Crystal	Symmetry	Functional	Remark	Result	observed
Ga$_{4}$SnSe$_{7}$	Pc	BLYP	-	volume 30.8 Å³/atom	volume = 26.25 Å³/atom (293 K, diffraction)
B2 RuAl	Pm-3m	BLYP	-	bulk modulus 184 GPa	bulk modulus = 208 GPa
marcasite-type iron diselenide	Pnnm	r2SCAN meta-GGA	-	transverse speed of sound 3.77 km/s; Debye temperature 484 K	Debye temperature = 366 K (calorimetric)
cubic copper(I) nitride	-	r²SCANh	-	lattice constant a 3.792 Å	a = 3.813 Å (anti-ReO3 type)
Mo2S3	P21/m	DFT (PBEsol)	-	lattice constant a 6.057 Å; lattice constant b 3.156 Å; lattice constant c 8.530 Å; cell angle β 102.54 degrees	-
mercury(I) fluoride	I4/mmm	r2SCAN meta-GGA	-	cohesive energy 2.03 eV per atom	-
TlTiO(PO4)	Pna21	revPBE	of the electrons alone, at long wavelengths	refractive index 2.07; birefringence 0.0579	-
SmScO3	Pnma	PBE0	-	electronic permittivity 4.17	-
wurtzite zinc sulphide	P6$_{3}$mc	RPBE	-	bulk modulus 62 GPa	bulk modulus = 76 GPa (single crystal)
Cs$_{3}$Cu$_{2}$I$_{5}$	Pnma	r2SCAN meta-GGA	-	cohesive energy 2.79 eV per atom	-
double perovskite Ba2CoWO6	-	HSE06+D3	-	volume 12.9 Å³/atom	volume = 13.30 Å³/atom (diffraction)
antifluorite magnesium germanide	Fm$\bar{3}$m	BLYP	-	static permittivity 27.4	static permittivity = 21.7
NbIr	P4/mmm	PBE0	-	lattice constant a 2.847 Å; lattice constant c 3.860 Å	a = 2.848, c = 3.863 Å (diffraction)
monoclinic GaTe	C2/m	OFR2	without LO-TO splitting	top optical phonon 283 cm-1	highest zone-centre phonon = 283.8 cm⁻¹ (monoclinic, angle-resolved polarized Raman)
lithium gallium oxide	Pna2$_{1}$	vdW-DF2	-	elastic constant C33 158 GPa; elastic constant C44 47.9 GPa; elastic constant C66 50.7 GPa	-
YAg$_{2}$	I4/mmm	HSE06+D3	-	energy of formation -0.34 eV/atom	formation enthalpy = -79.8 kJ/mol (high-temperature direct synthesis calorimetry)